KCN (space group Cc), at 2 GPa
functional: mTASK
strong optical absorption onset E$_{onset}$ at 10 μm⁻¹: 8.275 eV
reflectance R at λ = 589 nm: 3.274 %
index of refraction at 589 nm: 1.442
589 nm extinction coefficient: 0.000
index of refraction at 193 nm: 1.574
193 nm extinction coefficient: 0.000
experiment: KCN (cubic, Fm-3m) at ambient pressure: refractive index 1.41 (at 589 nm)

CsScH2P2O8 (space group P21/c), +4.5% uniaxial strain along [100]
functional: HSE06
computed smallest direct gap: 6.863 eV

Al5 Fe1 V2 (space group Cmmm, orthorhombic)
functional: MACE-MPA-0 (machine-learned potential)
B$_0$: 117 GPa

V9Cr4 (space group R-3m)
functional: PET-OMat-S (machine-learned potential)
formation enthalpy: 0.26 eV per atom

C3 S8 (space group P$\bar{1}$, triclinic), at 2 GPa
functional: r2SCAN+D3(BJ)
lattice parameter a: 4.107 Å
lattice constant b: 8.951 Å
c: 11.38 Å
volumetric mass density: 2.400 g/cc
⟨d$_{NN}$⟩: 1.741 Å
minimum first-shell coordination distance d$_{min}$ of S: 1.645 Å
experiment: C3 S8 (P-1): a = 4.42, b = 9.136, c = 11.762 Å (X-ray diffraction, on the paper's own axes)

Ba1 Nb5 O8 (space group P4/m, tetragonal), -0.75% biaxial strain in the (001) plane
functional: HSE06
computed bandgap energy: 0.00 eV

Li1 O6 Os1 Sb2 (space group R3, rhombohedral)
functional: PBEsol
computed bandgap energy: 0.00 eV

As1 C2 Mn4 Sn1 (space group P$\bar{6}$m2, hexagonal)
functional: PBEsol
remark: not the ground state
DOS within ~0.2 eV of E$_F$: 0.601 states/eV per atom
spin polarization near the Fermi level: -43.42 %
highest spin magnetic moment among all atomic sites: 1.905 μ_B
magnetocrystalline anisotropy energy E$_{MCA}$ (positive favors an easy axis): -0.028 meV per atom
magnetocrystalline anisotropy energy per unit volume (positive values favor an easy axis): -0.393 MJ/m³
M$_{orb}$ for the most magnetic atomic species: 0.006 μ_B

ZrWGe (space group P4/nmm)
functional: PET-OMat-S (machine-learned potential)
formation enthalpy: -0.44 eV per atom

Ga1 Sb1 Se1 (space group Cm, monoclinic), at 4 GPa
functional: r2SCAN+rVV10
computed bandgap energy: 0.96 eV

Cl6 Ge1 K1 V1 (space group C2, monoclinic), spins 90° spiral
functional: LDA+U
highest spin magnetic moment among all atomic sites: 1.795 μ_B

Sr2CuO3 (space group Immm), -1.5% biaxial strain in the (100) plane
functional: BEEF-vdW
DOS within ~0.2 eV of E$_F$: 0.127 states/eV per atom
E(ε) − E(0): 5.616 meV per atom
mean biaxial stress (tension positive): -3.846 GPa